Calculated properties

formula	symmetry	theory	mean atomic volume [Å³ per atom]	lab value
quartz-type GeO2	-	rigid-ion Morse (force field)	16.6	volume 13.53 Å³/atom (diffraction)
Mg3ICl5	P31m, no. 157	r²SCAN+D3(BJ)	24.7	-
AlInGa4N6	Cm	MACE-MPA-0+D3(BJ) (machine-learned potential)	11.9	-
FeCoNi2B2	Fmm2, no. 42	MACE-MPA-0 (machine-learned potential)	8.8	-
NbP	I41md, no. 109	SevenNet-0 (machine-learned potential)	16.2	-
Ga2AsSb	P3m1, no. 156	PET-MAD-S 1.6 (machine-learned potential)	25.9	-
rhombohedral Bi2Se3	R-3m	LDA	27.2	volume 28.38 Å³/atom (diffraction)
tetragonal ZrO2	-	r2SCAN	11.3	volume 11.13 Å³/atom (diffraction)
NbNO	C2/m, no. 12	PBEsol	13.5	NbNO (P21/c): volume 10.65 Å³/atom (diffraction)
HfZr3Si4Se2S2	I4mm, no. 107	r2SCAN	18.0	-
Hf2ZrSe6	P-31m, no. 162	r²SCAN+D3(BJ)-ATM	25.6	-
rhombohedral Bi	R-3m, no. 166	PET-OMat-S (machine-learned potential)	36.7	volume 35.07 Å³/atom (78 K, diffraction)
ZrTi2N3	P-3m1, no. 164	SevenNet-0 (machine-learned potential)	10.5	-
HgSbTe2	P-6m2, no. 187	PBE	37.6	-
Na2TeO3	P-3, no. 147	PBEsol	15.0	Na2TeO3 (P21/c): volume 14.67 Å³/atom (diffraction)
BaSrCd4P4	C2/m, no. 12	PET-MAD-S 1.6 (machine-learned potential)	24.9	-